crystal & space group & case & theory & remark & result & experiment \\
\hline
Ti2V2Si3Ge & Pm & - & r²SCAN & - & cell parameter a 4.906 Å; unit cell dimension b 3.591 Å; c-axis lattice parameter 6.873 Å; ρ 5.175 g cm⁻³; mean nearest-neighbor separation 2.454 Å; lattice angle β of the conventional cell 110.1 degrees & - \\
MnPtS$_{4}$ & P2/m, no. 10 & - & rev-vdW-DF2 & - & mean distance d$_{avg}$ of the 6 nearest atoms from the Mn site 2.346 Å & - \\
Al$_{6}$NbTi & C2/m, no. 12 & - & MS2 & - & DOS within ~0.2 eV of E$_{F}$ 0.316 states/eV per atom & - \\
ordered InP$_{0.5}$As$_{0.5}$ & P$\bar{4}$m2, no. 115 & - & GW (G₀W₀@PBE) & - & theoretical electronic band gap 0.60 eV & - \\
CdSSeZn & P3m1, no. 156 & +2% biaxial strain in the (0001) plane, other dimensions held & HSE06@PBE & - & theoretical electronic band gap 1.41 eV & Cd0.5Zn0.5S0.5Se0.5 (wurtzite, P63mc): band gap = 2.43 eV (film, 300 K, optical transmission) \\
trigonal selenium & P3$_{2}$21, no. 154 & - & r2SCAN+D3(BJ) & - & c-axis lattice parameter 5.022 Å; ρ 4.855 g cm⁻³; mean nearest-neighbor separation 2.384 Å; minimum distance from Se to any other atom 2.384 Å & a = 4.364, c = 4.959 Å (trigonal (A8)), density = 4.79 g/cm³ (α, blue, hexagonal, 293 K) \\
Al$_{4}$CuNiPt$_{2}$ & Amm2, no. 38 & +1.5% shear strain between [001] and [010] & PBE & - & theoretical electronic band gap 0.00 eV & - \\
H$_{2}$NaO$_{2}$Rb & Pm, no. 6 & +1% biaxial strain in the (001) plane & SevenNet-0 (machine-learned potential) & without LO-TO splitting & highest phonon wavenumber at q = 0 (without LO–TO splitting) 3771 cm⁻¹ & - \\